| compound | symmetry | case | theory | remark | atomic volume [A^3/atom] | experiment |
|---|---|---|---|---|---|---|
| hexagonal WN2 | P63/mmc, #194 | - | DFT-PBEsol | - | 9.4 | WN2 (R-3m): volume 13.18 Å³/atom (diffraction) |
| cubic Ba2TiPbO6 | Fm-3m, #225 | -2.4% biaxial strain in the (001) plane | DFT-PBEsol | - | 13.6 | - |
| 4H-ZnS | P63mc, #186 | started as P63mc (form 1) | Stillinger-Weber (force field) | - | 19.7 | volume 19.81 Å³/atom (4-layer polytype, diffraction) |
| Ga2NBr | P-6m2 | - | r2SCAN+rVV10 | - | 21.1 | - |
| tetragonal Cs2LiBiCl6 | P4/mmm, #123 | - | DFT-PBEsol | - | 30.9 | - |
| CuAu-ordered GaAlN2 | - | at 12 GPa | PET-OMAD-S (machine-learned potential) | - | 10.3 | - |
| tetragonal ZrRuN2 | P4/mmm, #123 | - | MACE-MPA-0 (machine-learned potential) | - | 11.1 | - |
| Tb2Mn3Ni9As7 | P-6 | - | DFT-PBE | - | 14.2 | - |
| purple plague (AuAl2) | - | +1% uniaxial strain along [111] | LAK | - | 18.4 | unstrained AuAl2 (Fm-3m): volume 18.00 Å³/atom (diffraction) |
| eitelite Na2MgC2O6 | - | at 5 GPa | DFT-r2SCAN | - | 9.8 | Na2MgC2O6 (R-3) at ambient pressure: volume 10.54 Å³/atom (diffraction) |
| hexagonal CeAuSn | P63mc, #186 | - | DFT-PBEsol | - | 23.9 | volume 24.89 Å³/atom (diffraction) |
| rutile TiO2 | - | +2.25% biaxial strain in the (001) plane | MACE-MPA-0 (machine-learned potential) | - | 11.0 | unstrained TiO2 (P42/mnm): volume 10.38 Å³/atom (diffraction) |
| orthorhombic Ta2WZrSi4 | Pmm2, #25 | - | DFT-PBE | - | 16.4 | - |
| trigonal Si2GeSn | P3m1, #156 | -3% biaxial strain in the (0001) plane | GFN1-xTB (tight binding) | - | 24.0 | - |
| tetragonal Ba2ZrTiO6 | P4/mmm, #123 | - | DFT-PBE | - | 14.1 | - |
| rhombohedral ZrSi2N4 | R3m, #160 | +1.2% biaxial strain in the (0001) plane | GFN1-xTB (tight binding) | doubtful: it relaxed to a cell whose proportions differ from the given one's by over 8% | 10.3 | - |
| In2HfGeO7 | Cm | - | DFT-PBEsol | - | 14.0 | - |
| BaSrTiSnO6 | F-43m | -4.5% biaxial strain in the (001) plane | rigid-ion Morse (force field) | - | 12.5 | - |
| LaYAl2O6 | R32 | - | DFT-PBEsol | - | 10.5 | - |
| W4SeS7 | Cm | -2.4% biaxial strain in the (100) plane | PET-OMat-S+D3(BJ) (machine-learned potential) | - | 17.3 | - |
| trigonal Mg6SeTe5 | P3m1, #156 | - | DFT (LDA) | - | 31.8 | - |
| monoclinic TaNbC2 | C2/m, #12 | C2/m order | PET-MAD-S 1.6 (machine-learned potential) | - | 11.2 | - |
| tetragonal BiScAl2O6 | I-42m, #121 | at 8 GPa | DFT-PBEsol | - | 9.7 | - |
| orthorhombic TiMoCo2Si2 | Pmn21, #31 | - | DFT-PBEsol | - | 12.4 | - |
| cubic NdRh3C | Pm-3m, #221 | +0.75% biaxial strain in the (001) plane | DFT-r2SCAN | - | 15.0 | - |
| tetragonal CdHgTe2 | P-4m2, #115 | - | DFT-PBEsol | - | 34.4 | - |
| rhombohedral MgZnO2 | R-3m, #166 | - | SevenNet-l3i5 (machine-learned potential) | - | 9.9 | - |
| tetragonal SrVBi2 | I4/mmm, #139 | -1% biaxial strain in the (001) plane | SevenNet-0 (machine-learned potential) | - | 29.6 | - |
| HfO2 | Pca21 | +1% biaxial strain in the (001) plane | PET-OMat-S (machine-learned potential) | - | 11.4 | unstrained HfO2 (P21/c): volume 11.53 Å³/atom (diffraction) |
| hexagonal TaNbCo6 | P-6m2, #187 | - | DFT-r2SCAN | - | 11.7 | - |
| tetragonal TiW2 | I4/mmm, #139 | - | EAM (force field) | - | 16.4 | - |
| tetragonal NiFe | P4mm, #99 | -1% biaxial strain in the (001) plane | PET-OMat-S (machine-learned potential) | - | 11.1 | unstrained NiFe (P4/mmm): volume 11.49 Å³/atom (diffraction) |